Calculated properties

We ran DFT-r2SCAN on stillwellite-type LaSiBO5 (P31, No. 144) (temp. 300 K) and found that its median free path (heat carriers) is 34 nm, its median speed (heat carriers) is 3.3 km/s and its median lifetime (heat carriers) is 8.8 ps.

We ran HSE06 with spin–orbit coupling on electrons in trigonal Tl2SnAs2S6 (P-3, No. 147) and found that its highest power factor over relaxation time (300 K) is 2.5 ×10¹⁰ W/(m K² s), its highest power factor over relaxation time (600 K) is 7.1 ×10¹⁰ W/(m K² s) and its highest power factor over relaxation time (900 K) is 13 ×10¹⁰ W/(m K² s).

When rhombohedral SrLaAsS (R3m, No. 160) is calculated with r²SCAN and r²SCAN+rVV10, the static dielectric constant is 19.3.

When β-HfB2O5 (temp. 600 K) is calculated with DFT-r2SCAN, the frequency below which heat is carried (50%) is 77 cm-1 and the frequency below which heat is carried (90%) is 452 cm-1.

We ran r²SCAN+rVV10 on orthorhombic CaGa2Te4 (Cccm, No. 66) (temp. 300 K) and found that its frequency below which heat is carried (50%) is 33 cm-1 and its frequency below which heat is carried (90%) is 91 cm-1.

We ran HSE06 with spin–orbit coupling on electrons in Bi2OSe2 (P4/nmm) and found that its Seebeck coefficient at 600 K (doping 1e+18 per cm³) is -350 μV/K, its Seebeck coefficient at 600 K (doping 1e+19 per cm³) is -306 μV/K, its Seebeck coefficient at 600 K (doping 1e+20 per cm³) is -120 μV/K and its Seebeck coefficient at 600 K (doping 1e+21 per cm³) is -47 μV/K.

We ran r²SCAN+U on BaMn3(PO4)3 (Imma) and found that its volume is 12.9 Å³ per atom. When it is measured, the volume is 12.76 Å³/atom (296 K, diffraction).

We ran DFT-r2SCAN on tetragonal Sr2TiO3F2 (P4/nmm, No. 129) and found that its rms displacement at 298 K (Sr, c) is 0.092 Å, its rms displacement at 298 K (Sr, perpendicular to c) is 0.085 Å, its rms displacement at 298 K (Ti, c) is 0.079 Å, its rms displacement at 298 K (Ti, perpendicular to c) is 0.067 Å, its rms displacement at 298 K (O, c) is 0.108 Å and its rms displacement at 298 K (O, perpendicular to c) is 0.094 Å.